Computed values

According to optB88-vdW, TlGaSeTe (space group No. 186) (remark: doubtful) has a density of states within about 0.2 eV of the Fermi level of 0.080 states/eV per atom.
According to LDA, ZrSi$_3$C$_4$ (space group No. 156) has a volume of 12 Å³ per atom.
According to PBEsol, PbSi5C6 (space group Cm) has an energy of formation of 0.1 eV per atom.
At the PBEsol level, ordered Ge$_{1.5}$Si$_{1.5}$N$_4$ (space group No. 9) shows a lattice constant a of 8.013 Å, a lattice constant b of 13.87 Å, a lattice constant c of 5.777 Å, a density of 4.285 g/cm³, a mean distance to the nearest neighbour of 1.759 Å and a β of the conventional cell of 90.62 °.
At the Buckingham (force field) level, titanium dioxide-II (-2% [010] uniaxial strain) shows an energy relative to the unstrained cell of 2.964 meV/atom and a uniaxial stress, positive in tension of -4.793 GPa.
At the PBE level, La$_2$YTaO$_7$ (space group No. 65) shows a hole mass (harmonic mean over directions) of 2.117 m_e.
According to HSE06@PBE, a 2D form of PbPSe$_3$ has an electron affinity of 3.8 eV.
At the PET-MAD-S 1.6 (machine-learned potential) level, silver indium telluride (space group No. 115) (at 1 gigapascals) shows a volume of 33 Å³ per atom. When AgInTe2 (I-42d) at ambient pressure is measured, the volume is 33.02 Å³/atom (diffraction).
At the PBE level, Y$_2$GeSiO$_7$ (space group No. 8) (biaxially strained by -1% in the (010) plane) shows a longest distance from Ge to its first shell of neighbours of 1.762 Å and a strain normal to the (010) plane of 1.104 %.
According to PET-MAD-S 1.6 (machine-learned potential), PbGeMoO$_6$ (space group No. 149) (remark: without LO-TO splitting) has a top optical phonon of 737 cm⁻¹.
At the CHGNet 0.3.0 (machine-learned potential) level, Ta$_2$TiC$_3$ (space group No. 12) (-3% [100] uniaxial strain) shows an energy relative to the unstrained cell of 7.986 meV/atom and a uniaxial stress, positive in tension of -8.126 GPa.
At the LDA level, TaNb$_2$N$_3$ (space group No. 63) (ordered Cmcm structure with 33% unlike-atom pairs) (remark: doubtful: it includes the strain energy of another functional's geometry) shows an energy relative to the Amm2 order of -0.456 meV/atom.
At the PBE+D4 level, InBP2 (space group P-4m2) (+2% biaxial strain in the (001) plane) shows an energy relative to the unstrained cell of 6.929 meV/atom and a mean in-plane stress, positive in tension of 3.119 GPa.
At the PBE+D4 level, zinc selenide (space group No. 160) (biaxially strained by +0.5% in the (0001) plane) shows a hole mass (harmonic mean over directions) of 0.242 m_e. In the lab, unstrained ZnSe (zincblende, F-43m) shows a hole mass of 0.6 m_e.
According to HSE06@PBE, In$_3$GaTeSe$_3$ (space group No. 8) (uniaxial ε_[001] = +2%, ε$_⊥$ = 0) has a calculated band gap of 0.7 eV.
At the PBEsol level, Ge$_2$SiN$_4$ (space group No. 9) (biaxially strained by -1% in the (001) plane) shows a mean electron mass of 0.31 electron masses.
At the PBE level, CdB$_2$ZrO$_6$ (space group No. 148) (biaxially strained by +2% in the (0001) plane) shows a strain normal to the (0001) plane of -2.260 %.
At the SevenNet-l3i5 (machine-learned potential) level, PtCrO$_2$ (space group No. 12) (remark: doubtful) shows a shear modulus (Hill average) of 49.24 GPa, a Young's modulus (Hill average) of 133.8 GPa, a highest zone-centre vibration of the computed cell of 689.4 cm⁻¹, a Poisson's ratio (Hill average) of 0.358, a longitudinal speed of sound in a polycrystal of 4.755 km/s and a transverse speed of sound in a polycrystal of 2.233 km/s.
At the PBEsol level, Hf$_2$ZrTiN$_4$ (space group No. 160) (+0.5% [11-20] uniaxial strain) shows a volume of 11 Å³ per atom.
At the PBE+D3(BJ) level, TaVW$_2$S$_8$ (space group No. 25) shows a volume of 18 Å³ per atom.
According to PBEsol, tin disulfide (space group No. 87) (-0.75% [001] uniaxial strain) has a mean transverse strain of 0.330 %.
At the PET-OMAD-S+D3(BJ) (machine-learned potential) level, SbTaCl$_8$ (space group No. 3) shows a volume of 27 Å³ per atom.
According to Tersoff (force field), α-cristobalite silica (space group No. 92) (biaxially strained by +1% in the (110) plane) has an energy relative to the unstrained cell of 0.656 meV/atom and a mean in-plane stress, positive in tension of 0.693 GPa.
According to LDA, TiMoCo$_4$ (space group No. 216) (+0.5% [111] uniaxial strain) has a density of states within about 0.2 eV of the Fermi level of 1.746 states/eV per atom.